- Mn$_{2}$CSb [P6$_{3}$/mmc, #194]: SevenNet-0 (machine-learned potential) (remark: doubtful: it relaxed to a cell whose proportions differ from the given one's by over 8%) mean atomic volume 12.1 Å³ per atom
- BiMgAg [C2/m, #12]: PBEsol mean atomic volume 23.8 Å³ per atom
- La$_{3}$P$_{2}$S [C2/m, #12]: r2SCAN mean atomic volume 27.2 Å³ per atom
- Ag$_{3}$LiCs$_{2}$Cl$_{4}$I$_{2}$ [P1, #1]: r2SCAN mean atomic volume 33.1 Å³ per atom
- La4Ti3O12 [R-3], +1.2% biaxial strain in the (11-20) plane: r2SCAN mean atomic volume 12.5 Å³ per atom; vs measured: unstrained La4Ti3O12 (R-3): volume = 12.33 Å³/atom (diffraction)
- MnCd$_{2}$S$_{3}$ [P6$_{3}$mc, #186], +1% (11$\bar{2}$0) biaxial strain: HSE06 (remark: not the ground state) mean atomic volume 24.8 Å³ per atom
- aluminum phosphide [P4$_{2}$/mnm, #136], +1% (100) biaxial strain: SevenNet-0 (machine-learned potential) mean atomic volume 21.4 Å³ per atom
- sodium zinc arsenate [I$\bar{4}$, #82]: PBEsol mean atomic volume 14.4 Å³ per atom
- eta-Sn$_{4}$Au [Ccce, #68], -0.8% (010) biaxial strain: HSE06 mean atomic volume 25.2 Å³ per atom; vs measured: unstrained Sn4Au (Aea2): volume = 24.84 Å³/atom (diffraction)
- AlGaCu$_{2}$O$_{4}$ [P$\bar{3}$m1, #164]: PET-OMAD-S (machine-learned potential) mean atomic volume 10.4 Å³ per atom
- Ti$_{2}$GeSi$_{3}$ [C2, #5]: MACE-MPA-0 (machine-learned potential) mean atomic volume 14.5 Å³ per atom
- SnRh$_{2}$Ba [R$\bar{3}$m, #166], [0001] axis strained uniaxially by -0.75%: r2SCAN mean atomic volume 25.2 Å³ per atom
- Na2Tl3Br5 [C2/m]: r2SCAN mean atomic volume 32.7 Å³ per atom
- AlCa$_{2}$Si$_{3}$ [Imm2, #44]: PBEsol mean atomic volume 20.6 Å³ per atom
- L10 AuCu [P4/mmm]: HISS+SOC mean atomic volume 14.7 Å³ per atom; vs measured: volume = 14.39 Å³/atom (diffraction)
- ZnAl [I4$_{1}$/amd, #141]: LDA mean atomic volume 14.8 Å³ per atom